According to DFT-LDA, AuV (P4/nmm) (at 16 GPa) has a magnetic moment of 0.00 μ_B/atom.
At the PBEsol+U level, MnBaSO (P2₁/m) (+2% biaxial strain in the (010) plane) shows a magnetic moment of 0.00 μ_B/atom.
At the r²SCAN+rVV10 level, GaMn (Pm-3m) shows a magnetic moment of 1.72 μ_B/atom.
At the r2SCAN meta-GGA level, MgNiO2 (P4/mmm) shows a magnetic moment of 0.50 μ_B/atom.
At the TASK level, MoCs₂OI₅ (I4mm) (remark: not the ground state) shows a magnetic moment of 0.11 μ_B/atom.
According to r2SCAN meta-GGA, CrAu₂O₂ (P-3m1) (-0.5% biaxial strain in the (0001) plane) (remark: doubtful: the k-mesh, or the interpolation on it, may be too coarse) has a magnetic moment of 0.54 μ_B/atom.
At the HISS level, Co₂YSiP (I4mm) shows a magnetic moment of 0.30 μ_B/atom.
According to GGA-PBEsol, Co5NiAl2 (I4/mmm) has a magnetic moment of 0.82 μ_B/atom.
According to r2SCAN meta-GGA, Ni6Au3ZnCu2 (C2/m) has a magnetic moment of 0.27 μ_B/atom.
At the HSE06 hybrid DFT level, PuCl₃ (P6₃/m) (+3% biaxial strain in the (0001) plane) shows a magnetic moment of 1.25 μ_B/atom.
In the lab, unstrained Fe3Si (Fm-3m) shows a saturation moment per atom of 1.2 μB (saturation magnetization). According to LDA (VWN), gupeiite (Fe₃Si) (-0.8% uniaxial strain along [001]) has a magnetic moment of 1.21 μ_B/atom.
At the r2SCAN meta-GGA level, ScFe₂VN (P4/mmm) shows a magnetic moment of 0.22 μ_B/atom.